Simulation summary

r²SCAN with independent particles and HSE06's gap run on monoclinic Y2MoO6 [C2/c, #15] finished: Abbe number = 27.5, spread of the absorption onset energy E_onset between polarisations = 0.03 eV, ε_∞ (IPA) = 4.42, photovoltaic efficiency limit for an absorber thickness of 500 nm = 0.0 %, optical absorption coefficient α at 589 nm = 0.00 per μm
ensemble Monte Carlo (on r²SCAN's valleys corrected by HSE06) run on chalcopyrite ZnSiAs2 finished: relative decrease in electron velocity between the peak-velocity field and twice that field = 7 %, maximum electron drift velocity = 0.78 10⁷ cm/s, field E at which electron v_d reaches 90% of v_max = 51 kV/cm, Monte Carlo electron mobility along the field = 290 cm²/Vs, average energy per electron in an electric field of 100 kV/cm = 0.228 eV, average electron transit velocity for the first 50 nm traveled in a 100 kV/cm field = 0.93 10⁷ cm/s
r²SCAN+U run on ilmenite-type MgGeO3 [R-3, #148], (0001)-oriented surface finished: ionization potential = 5.84 eV
r²SCAN+rVV10 run on rhombohedral CdCN2 [R-3m, #166] finished: D_calc = 4.86 g/cm^3, formation energy ΔE_cp relative to the most competing phases = -27 meV atom⁻¹, E_coh = 4.71 eV per atom
r²SCAN+rVV10 run on rhombohedral Y4P3S [R-3m, #166] finished: calculated energy band gap = 0.00 eV
Meep, on r²SCAN+rVV10 run on laitakarite (Bi4Se3) finished: ER of the wire-grid polarizer (WGP) at 248 nm = 18.2 dB, wire-grid transmittance T at λ = 248 nm = 49 %
r²SCAN+rVV10 run on tetragonal MgPd2Pt5 [I4/mmm, #139], (116)-oriented surface finished: surface energy = 2.19 J/m²
r²SCAN+rVV10 run on rhombohedral In7Te10 [R32, #155] finished: D_calc = 5.59 g/cm^3, formation energy ΔE_cp relative to the most competing phases = -2 meV atom⁻¹, E_coh = 2.99 eV per atom
r2SCAN run on hexagonal Zr2CAs [P6_3/mmc, #194], (20-21)-oriented surface finished: surface energy = 1.69 J/m²
r²SCAN+rVV10 run on rhombohedral SnS2 [R-3m, #166] finished: phonon mean free path at 50% cumulative lattice thermal conductivity at room temperature (BTE, r2SCAN) = 46.7 nm, Tr(κ_L)/3 of the isotopically pure material at room temperature (BTE, r2SCAN functional) = 10.44 W m-1 K-1, 4ph scattering rate Γ_4ph normalised by the total rate for heat-carrying modes at room temperature (BTE with r2SCAN force constants) = 4.2 %, κ_L enhancement of the isotopically pure crystal over natural abundance at room temperature in r2SCAN with van der Waals interactions = 2.2 %
r²SCAN+rVV10 run on monoclinic Ge2Te3 [C2/c, #15], temperature: 300 finished: c-axis lattice thermal conductivity at room temperature from the Boltzmann transport equation with r2SCAN = 0.40 W m-1 K-1
r2SCAN run on orthorhombic TlNbTeO6 [Ima2, #46], (011)-oriented surface finished: surface energy = 0.74 J/m²
r2SCAN run on tetragonal ScTi3N4 [I4/mmm, #139] finished: D_calc = 5.14 g/cm^3, formation energy ΔE_cp relative to the most competing phases = 25 meV atom⁻¹, E_coh = 6.63 eV per atom, DOS at E_F = 0.34 per eV per atom
r2SCAN run on TiCrIr2B2 [P-62m] (remark: the magnetic order is undecided) finished: magnetization M = 0.11 μB/atom; vs experimental value: TiCrIr2B2 (phase not stated): saturation moment per atom 0.0083 μB (2 K, at 5 T)
r2SCAN run on rhombohedral Lu2(CN2)3 [R-3c, #167] (remark: without LO-TO splitting) finished: highest optical phonon frequency at Γ = 2273 cm^-1; vs experimental value: highest zone-centre phonon 2080 cm⁻¹ (infrared)
r²SCAN+U run on rhombohedral LiVF3 [R3c, #161] finished: E_f = -3.05 eV per atom